First-principles data

DFT-PBE predicts that the (001) scheelite-type AgReO4 surface (14.5 Å film) has a conduction band minimum below the vacuum level of 5.00 eV. DFT-PBEsol predicts that Sb replacing Te (Sb_Te) (4-fold site) in a sheet of LaTe3 (1 in 24) (remark: doubtful: a label or description may not fit the structure that was computed) has an average of the 4 shortest interatomic distances from the doping site of 2.975 Å. PET-OMat-S (machine-learned potential) gives Sc4AlGaN6 (space group Cmmm, no. 65) a formation energy per atom of -1.45 eV/atom. rev-vdW-DF2 gives ThPdSn (space group F-43m, no. 216) a calculated band gap of 0.30 eV. PBE+D3(BJ) gives the (001) Ge surface (5.7 Å film, hydrogen-capped) (remark: doubtful: it includes the strain energy of another functional's geometry) a γ (relative to bulk and molecular H2) of 0.717 J/m2. PBE0@PBE predicts that the (11-20) Al2AsSb surface (space group R3m, no. 160) (6.3 Å film) has a conduction band minimum below the vacuum level of 4.50 eV. DFT-PBE gives the neutral Al self-interstitial (Al_i) in Ga2AlAs2Sb (space group P3m1, no. 156) (24-atom cell) a maximum atomic displacement in the host lattice of 2.514 Å. optB86b-vdW gives a two-dimensional (2D) nanosheet of 2H-WTe2 (1 layer) a calculated band gap of 1.13 eV. When WTe2 (1T' monolayer, Pmn21) is measured, the band gap is 0.06 eV (monolayer, film, doped, ARPES). DFT-PBEsol predicts that GaN (space group R-3m, no. 166) has a volume per atom of 11.9 A^3/atom. As measured, GaN (P63mc) has a volume of 11.52 Å³/atom (diffraction). PW91 gives a neutral O interstitial in Cu (space group Fm-3m) (27-atom cell) a mean density of states in a window of roughly ±0.4 eV centred on EF of 0.270 states/eV per atom. PET-OMAD-S (machine-learned potential) predicts that Cd8S4Te3Se (space group P3m1, no. 156) has a Voigt–Reuss–Hill shear modulus of 12.67 GPa, a modulus of elasticity (Hill average) of 35.01 GPa, a C11 of 67.88 GPa, a C12 of 40.81 GPa, a C13 of 36.38 GPa and a C33 of 80.93 GPa. HSE06@PBE predicts that the (11-20) Na2Li2TeSe surface (space group R3m, no. 160) (7.1 Å film) has a valence band maximum below the vacuum level of 5.14 eV. DFT-r2SCAN predicts that K8SeS3 (space group Pm-3m, no. 221) has a volume per atom of 34.8 A^3/atom. MACE-MPA-0 (machine-learned potential) gives a neutral Te-site vacancy (V_Te) in MgTe (space group Cmc2_1, no. 36) (under +1.5% of biaxial strain in the (10-10) plane, 32-atom cell, Mg-rich) an E_f of 2.02 eV. RPBE predicts that the (100) surface of GaAl4As5 (space group Imm2) (8.1 Å film) (remark: doubtful: it includes the strain energy of another functional's geometry) has a surface energy of 0.61 J/m2. WC predicts that a (0001) film of HfSn2 (about 13 Å thick) has a mean density of states in a window of roughly ±0.2 eV centred on EF of 0.620 states/eV per atom. DFT-PBE predicts that a neutral Al-site vacancy (V_Al) in beta1-Cu3Al (space group Fm-3m, no. 225) (32-atom cell, Al-rich) has an E_f of 1.79 eV. HSE06@PBE predicts that WMoS4 (space group Pm, no. 6) has a calculated lowest direct bandgap of 2.090 eV. In the lab, Mo0.5W0.5S2 (alloy, 2H, P63/mmc) shows a smallest direct gap of 1.94 eV (80 K, reflectance spectroscopy). DFT-PBE predicts that P substituting for C (next to 3 Ta and 3 Ti) in TiTaNbC3 (space group P3m1) (16.7% P) has a mean density of states in a window of roughly ±0.4 eV centred on EF of 0.371 states/eV per atom. DFT-PBEsol predicts that S substituting for Se in Na3AsSe3 (space group P213) (1 in 12) has a cell length a of 8.790 Å, an average distance from the impurity site to its closest neighbour of 2.271 Å and a volume change per atom of -0.816 %. PET-MAD-S 1.6+D3(BJ) (machine-learned potential) gives Zn3Si2GeN6 (space group P31m, no. 157) a C44 of 81.01 GPa, a VRH Poisson's ratio of 0.266, a polycrystalline longitudinal sound velocity of 7.710 km s⁻¹, an isotropic aggregate VS of 4.353 km s⁻¹ and a Debye temperature from elastic constants of 654.9 K. DFT-r2SCAN gives Sc2In3AlN6 (space group C2/m, no. 12) a shortest nearest-neighbor distance of 2.093 Å. DFT (LDA) gives As substituting for Ge (site 2 of 3) in Si2CGe (space group P3m1) (1 in 9) a mean density of states in a window of roughly ±0.4 eV centred on EF of 0.207 states/eV per atom. DFT-PBE gives Si3GeO8 (space group C2/m, no. 12) an average nearest-neighbor distance around Si (CN = 6) of 1.811 Å. SevenNet-l3i5 (machine-learned potential) predicts that the (001) GeSiO4 surface (space group P2_1/c, no. 14) (4.7 Å film) has a surface energy of 0.73 J/m2. DFT-PBE gives Ga2Al2P3As (space group Amm2, no. 38) a cell length a of 3.935 Å, a b-axis length of 7.871 Å, a c lattice constant of 11.12 Å, a mass density of 3.484 g/cm3, an average nearest-neighbor distance of 2.394 Å and an average nearest-neighbor distance around Ga (CN = 4) of 2.413 Å. PBE0@PBE predicts that the (110) GaP surface (3.9 Å film) has a valence band maximum below the vacuum level of 6.42 eV. Measurements on it find an ionisation energy of 5.98 eV (single crystal, (110) face, 1x1 surface). r2SCAN+D3(BJ) predicts that InGaAlAs3 (space group Pm, no. 6) (remark: doubtful: it includes the strain energy of another functional's geometry) has an In2AlAs3–Ga2AlAs3 mixing energy (Pm endmembers as reference) of 10.49 meV atom⁻¹. DFT-PBE gives Re replacing W (Re_W) in WSBr (space group F-43m, no. 216) (1 in 8) a substitutional energy of 1.05 eV. DFT-PBEsol gives a neutral Se-on-Hg antisite in Hg4Te3Se (space group P-43m) (32-atom cell) an avg. 1NN radial relaxation around the defect (+ outward, − inward) of 0.050 Å and a maximum atomic displacement in the host lattice of 0.305 Å. DFT-PBEsol gives Zr2Si (space group I4/mcm, no. 140) a cell length a of 6.554 Å, a c lattice constant of 5.260 Å, a mass density of 6.191 g/cm3, an average nearest-neighbor distance of 2.742 Å and a shortest nearest-neighbor distance of 2.630 Å. In the lab, it shows a = 6.612 Å (tetragonal) and a density of 6 g/cm³ (C16). PBE+D4 predicts that a neutral Na-site vacancy (V_Na) in α-NaFeO2-type NaInO2 (space group R-3m, no. 166) (under +2.4% of biaxial strain in the (0001) plane (on the ordered crystal's own axes), 28-atom cell) has a total magnetization of the cell of 1 μ_B and a largest atomic spin magnetic moment of 0.143 μ_B.